Computed values

Calculations on Al2PdLi (space group Fm-3m, No. 225) with DFT (PBEsol) yield a density of states within about 0.2 eV of the Fermi level of 0.225 states/eV per atom and a mean Fermi velocity of 10.70 10⁵ m/s. With revPBE, we obtain for ordered CuTe0.5Se0.5 (space group P-6m2, No. 187) ((0001) plane strained biaxially by -1%) a density of states within about 0.2 eV of the Fermi level of 0.620 states/eV per atom, an energy relative to the unstrained cell of 0.982 meV/atom and a mean in-plane stress, positive in tension of -0.792 GPa. Calculations on In (space group I4/mmm) (at 2 GPa) with DFT (PBE) yield a density of states within about 0.2 eV of the Fermi level of 0.455 states/eV per atom, a mean Fermi velocity of 14.86 10⁵ m/s, a Drude plasma energy (mean over directions) of 10.51 eV, a Drude plasma energy (in the basal plane) of 10.66 eV, a Drude plasma energy (along c) of 10.21 eV and a resistivity times mean free path, ρλ (mean over directions) of 7.119 10⁻¹⁶ Ω m². Experiment gives In (I4/mmm) at ambient pressure a plasma energy of 10.9 eV (unrestricted Drude plus two-Lorentz fit). With DFT (PBE), we obtain for L10 PtCo (space group P4/mmm, No. 123) (under an applied pressure of 6 GPa) a density of states within about 0.2 eV of the Fermi level of 1.041 states/eV per atom, a mean Fermi velocity of 4.031 10⁵ m/s, a spin polarisation near the Fermi level of -60.65 % and a largest spin moment on one atom of 1.816 μB. In the lab, PtCo (P4/mmm) shows an ordered moment of 1.7 μB (for Co, on a powder). Calculations on VRuO4 (space group Cmmm, No. 65) with DFT (PBE) yield a density of states within about 0.2 eV of the Fermi level of 0.626 states/eV per atom. Calculations on CoAgAl2 (space group P4/mmm) with r2SCAN meta-GGA yield a density of states within about 0.2 eV of the Fermi level of 0.229 states/eV per atom, a spin polarisation near the Fermi level of 22.76 % and a largest spin moment on one atom of 0.709 μB. Calculations on TaSiC2 (space group P63mc, No. 186) with LAK yield a density of states within about 0.2 eV of the Fermi level of 0.302 states/eV per atom. Calculations on Pd2BaPAs (space group P4mm, No. 99) (+4.5% shear deformation between [001] and [100]) with BLYP yield a density of states within about 0.2 eV of the Fermi level of 0.306 states/eV per atom, an energy relative to the unstrained cell of 2.583 meV/atom and a shear stress of 0.703 GPa. Calculations on CuCo (space group I41/amd, No. 141) with vdW-DF-cx yield a density of states within about 0.2 eV of the Fermi level of 0.993 states/eV per atom, a mean Fermi velocity of 2.848 10⁵ m/s, a spin polarisation near the Fermi level of -66.81 % and a largest spin moment on one atom of 1.592 μB. Calculations on W2N (space group I41/amd, No. 141) with DFT (PBE) yield a density of states within about 0.2 eV of the Fermi level of 0.563 states/eV per atom. Calculations on TiPtSiGe (space group Pmc21) (+1.5% biaxial strain in the (001) plane) with DFT (PBE) yield a density of states within about 0.2 eV of the Fermi level of 0.593 states/eV per atom, an energy relative to the unstrained cell of 2.838 meV/atom and a mean in-plane stress, positive in tension of 2.106 GPa. Calculations on delta′-NbN (uniaxial strain ε = +2% along [0001]) with DFT (PBE) yield a density of states within about 0.2 eV of the Fermi level of 0.199 states/eV per atom, a mean Fermi velocity of 4.123 10⁵ m/s, an energy relative to the unstrained cell of 7.015 meV/atom and a uniaxial stress, positive in tension of 10.70 GPa.